{"formula": "orthorhombic CuAlGaO4", "sg": "Imma", "xc": "MACE-MPA-0 (machine-learned potential)", "remark": "doubtful: the cell and its end members may not have kept one structure", "energy relative to the composition-weighted average of CuAl2O4 and CuGa2O4 in their Fd-3m forms [meV per atom]": 7.735}
{"formula": "Al4PAs2Sb", "sg": "I-42m", "xc": "PET-OMat-S (machine-learned potential)", "E_f [eV/atom]": -0.4}
{"formula": "LiNaZnS2", "sg": "C2/c", "experiment": "LiNaZnS2 (alloy, P-3m1): band gap = 3.41 eV (UV-Vis transmission)", "xc": "HSE06", "calculated minimum direct band gap [eV]": 3.888}
{"formula": "white tin (Sn)", "case": "+2.4% biaxial strain in the (100) plane", "experiment": "unstrained Sn (I41/amd): volume = 27.05 Å³/atom (diffraction)", "xc": "PET-OMat-S (machine-learned potential)", "volume [A^3/atom]": 29}
{"formula": "rhombohedral Ca2Mg3Al", "sg": "R-3m", "xc": "PET-OMAD-S (machine-learned potential)", "lowest zone-centre optic mode frequency (negative when imaginary) [cm-1]": 119.9}
{"formula": "tetragonal Ni2AuCu", "sg": "P4/mmm", "xc": "r2SCAN", "total magnetic moment per atom [μ_B/atom]": 0.3}
{"formula": "tetragonal Sc2GaAl2N5", "sg": "I-4m2", "xc": "PBEsol", "mh* (harmonic average over directions) [m_e]": 1.294, "VRH shear modulus G [GPa]": 61.71, "Young's modulus E in the Hill approximation [GPa]": 165.3, "elastic tensor component C11 [GPa]": 307.4, "elastic tensor component C12 [GPa]": 63.98}
{"formula": "tetragonal YTiNbIr2", "sg": "I-4m2", "xc": "PBEsol", "resistivity–mean free path product in the basal plane [10⁻¹⁶ Ω m²]": 12.78, "ρλ along the c-axis [10⁻¹⁶ Ω m²]": 18.48, "polycrystalline Poisson's ratio ν (Hill average)": 0.364, "speed of sound (longitudinal, polycrystalline) [km s⁻¹]": 4.750, "transverse sound velocity vt of the polycrystalline aggregate [km s⁻¹]": 2.198, "elastic Debye temperature θD [K]": 274.2}
{"formula": "tetragonal IrCo2Al2Ga", "sg": "I4/mmm", "xc": "r2SCAN", "total magnetic moment per atom [μ_B/atom]": 0.1}
{"formula": "monoclinic MgFe2O3", "sg": "C2/m", "case": "at 4.5 GPa", "xc": "r2SCAN+SOC", "remark": "not the ground state", "calculated VBM–CBM gap [eV]": 0.4}
{"formula": "trigonal Y2ZrN3", "sg": "P-3m1", "case": "at 4 GPa", "xc": "HSE06", "remark": "without LO-TO splitting", "ω_max(Γ) [cm-1]": 534}
{"formula": "rhombohedral ordered In0.2Ga0.8P", "sg": "R3m", "case": "+2% uniaxial strain along [0001]", "xc": "HISS", "calculated VBM–CBM gap [eV]": 2.2}